Simulation summary

According to r2SCAN, ScZrRuFe in F-43m has an average volume per atom of 16.1 Å³/atom.
At the r2SCAN level, Y$_2$LiSi$_2$ in P4/mbm shows an average volume per atom of 21.5 Å³/atom.
According to r²SCAN+rVV10, β-krypton(II) fluoride has a calculated smallest direct gap of 3.522 eV.
At the HSEsol level, Hf$_2$PdSi$_2$ in Immm (at a pressure of 4.5 GPa) shows a softest optical mode frequency at q = 0 (negative if unstable) of 128.1 cm-1.
At the PET-MAD-S 1.6 (machine-learned potential) level, SnGeSi4 in P3m1 (+1.6% uniaxial strain along [0001], other dimensions held) (remark: without LO-TO splitting) shows a maximum zone-center phonon frequency (no LO-TO splitting) of 485 cm-1.
According to PET-OMat-S (machine-learned potential), Zn5AgSi in P4/mmm has an average volume per atom of 16.3 Å³/atom.
At the PET-MAD-S 1.6 (machine-learned potential) level, IrRu7 in Fm-3m shows a bulk modulus K of 261 GPa.
At the r2SCAN level, SrAg$_2$Al$_3$ in P6/mmm shows a phonon-limited in-plane resistivity ρ$_{ab}$ at 300 K of 13.09 μΩ-cm, a phonon-induced electrical resistivity in the c direction at 300 K of 8.737 μΩ-cm, a λ of 0.300 and an electron mean free path (EMFP) at 300 K of 15.69 nm.
According to TM, LiMgPtBi in F$\bar{4}$3m has an average volume per atom of 18.0 Å³/atom.
According to PBEsol, luzonite-type InGa$_3$P$_4$ (remark: doubtful) has an average κ$_L$ at 300 K of 57.19 W/mK and an average κ$_L$ at 300 K (isotopically pure) of 60.13 W/mK.
According to r²SCAN+D3(BJ), Mg$_2$HgZnS$_4$ in P3m1 (remark: without LO-TO splitting) has a maximum zone-center phonon frequency (no LO-TO splitting) of 393 cm-1.
According to SOGGA, BaAgF$_6$ in R$\bar{3}$m has a ΔE$_f$ of -2.03 eV atom⁻¹.
At the r²SCAN+D3(BJ) level, As$_3$PSe$_6$ in Pm (in the As$_3$PTe$_6$ lattice) shows a softest optical mode frequency at q = 0 (negative if unstable) of -100.6 cm-1.
At the mBEEF level, HfTiNbCu in P4mm shows a calculated band gap E$_g$ of 0.00 eV.
At the PBEsol level, α-TiAu (+2.4% [001] uniaxial strain, lateral dimensions fixed) shows an electronic density of states near the Fermi level (within about 0.2 eV) of 0.532 states/eV per atom, an average electron speed at the Fermi level of 4.233 10⁵ m/s, a strain energy per atom of 6.410 meV/atom and a σ (uniaxial, tension positive) of 4.962 GPa.
At the r2SCAN level, YCd2 in P6/mmm (remark: without LO-TO splitting) shows a maximum zone-center phonon frequency (no LO-TO splitting) of 157 cm-1.
According to PBEsol, HfZrMoAu in P4mm has a bulk modulus K of 159 GPa.
At the optB88-vdW level, Ir$_2$Mg$_3$ in P$\bar{3}$m1 shows an average volume per atom of 18.2 Å³/atom.
According to SCAN+rVV10, ScAuO$_2$ in R$\bar{3}$m (+2% biaxial strain parallel to (0001)) has an average volume per atom of 14.1 Å³/atom.
According to SevenNet-l3i5 (machine-learned potential), LiY$_2$RuO$_6$ in P2$_1$/c (remark: not the ground state) has a bulk modulus K of 116 GPa.
According to PBEsol, BT2 in Pmmn has a softest optical mode frequency at q = 0 (negative if unstable) of 66.99 cm-1, a mean high-frequency relative permittivity of 4.139 and a mean long-wavelength refractive index of 2.034.
According to PET-OMat-S (machine-learned potential), Sc$_6$CuP$_2$ in P$\bar{6}$2m has a c$_{44}$ of 61.41 GPa, a Poisson's ratio (Hill) of 0.299, a polycrystalline longitudinal sound velocity of 5.938 km/s, a transverse wave speed c$_T$ in a polycrystalline solid of 3.180 km/s and a θ$_D$ from the mean sound velocity of 395.0 K.
At the MACE-MPA-0 (machine-learned potential) level, Pd$_4$AlGa$_3$ in Im$\bar{3}$m shows a ΔE$_f$ of -0.64 eV atom⁻¹.
According to HSE06, MgAu$_2$SiSe$_4$ in Pmn2$_1$ has a θ$_D$ from the mean sound velocity of 122.3 K.
At the BLYP level, SrAu$_2$As$_2$ in I4/mmm shows a calculated band gap E$_g$ of 0.00 eV.
Experiment gives unstrained CuGaO2 (rhombohedral delafossite, R-3m) a highest zone-centre phonon of 729 cm⁻¹ (Raman spectroscopy). According to PBEsol, delafossite copper(I) gallium oxide in R$\bar{3}$m (uniaxial [0001] strain of -0.8%) (remark: without LO-TO splitting) has a maximum zone-center phonon frequency (no LO-TO splitting) of 717 cm-1.
At the PBEsol level, B$_4$PAsSb$_2$ in Pmm2 (remark: without LO-TO splitting) shows a maximum zone-center phonon frequency (no LO-TO splitting) of 699 cm-1.
According to HSE06, TiFeB$_2$ in Amm2 (remark: without LO-TO splitting) has a maximum zone-center phonon frequency (no LO-TO splitting) of 838 cm-1.
According to MACE-MPA-0 (machine-learned potential), scandium orthotantalate in I$\bar{4}$m2 (remark: without LO-TO splitting) has a maximum zone-center phonon frequency (no LO-TO splitting) of 643 cm-1.
According to EAM (force field), Ti$_6$W$_3$Ni$_2$Pd in Immm has an average volume per atom of 16.2 Å³/atom.
According to BEEF-vdW, SiGeS$_2$Se$_2$ in P2$_1$ has a calculated band gap E$_g$ of 2.07 eV.
According to HSE06, ZrZnSn2 in P4/mmm (at 1.5 GPa) has an electronic density of states near the Fermi level (within about 0.2 eV) of 0.451 states/eV per atom and an average electron speed at the Fermi level of 7.619 10⁵ m/s.